(001)-oriented B1 rubidium fluoride surface, 23.0 Å thin film | PBE+D3(BJ) (remark: doubtful: it includes the strain energy of another functional's geometry) | surface formation energy: 0.27 J m-2
c-boron nitride | MACE-MPA-0 (machine-learned potential) | heat of formation: -1.27 eV/atom; vs expt.: formation enthalpy = -266.9 kJ/mol (powder, 298.15 K, fluorine bomb calorimetry)
monoclinic Co6Ir (C2/m) | DFT (PBE) | magnetization M: 1.41 μB per atom
monoclinic Zn4Sr3Sb4 (C2/m), neutral missing Zn atom (v_{Zn}), 33-atom supercell | DFT (PBE) | DOS near E_F (about ±0.4 eV): 0.319 states/eV per atom
orthorhombic AlGaInP3 (Imm2) | DFT (PBE) | wavenumber of the lowest-lying optical phonon at the Brillouin zone centre (negative if imaginary): 75.00 1/cm | orientationally averaged electronic relative permittivity ε_r,∞: 10.00 | directionally averaged long-wavelength refractive index: 3.162
(001)-oriented tetragonal Hf3C2N surface (I4/mmm), 6.9 Å thin film | WC (remark: doubtful: it includes the strain energy of another functional's geometry) | surface formation energy: 2.05 J m-2
(11-20)-oriented hexagonal Y2Ca2CAs2 surface (P-6m2), 10.4 Å thin film | DFT-LDA (remark: doubtful) | DOS near E_F (about ±0.2 eV): 0.181 states/eV per atom
tetragonal HgPdCs2I6 (I4/mmm), neutral missing Hg atom (v_{Hg}), 40-atom supercell, referenced to the pure elements | DFT (PBE) | E_form: 1.39 eV
rhombohedral WSTe (R3m), 2D sheet, 2-layer stack | r2SCAN+D3(BJ)-ATM (remark: doubtful) | ionization potential: 5.83 eV
(100)-oriented orthorhombic AlGa2AsSb2 surface (Imm2), 8.5 Å thin film | hybrid DFT (HSE06) | ionization potential: 5.08 eV
trigonal selenium (P3121), neutral Cu interstitial (Cu_{i}), 27-atom supercell, referenced to the pure elements | PET-OMat-S (machine-learned potential) (remark: doubtful: it relaxed to a cell whose proportions differ from the given one's by over 8%) | E_form: 0.55 eV
VSe2 (P-3m1) | PBE+D3(BJ) | magnetization M: 0.16 μB per atom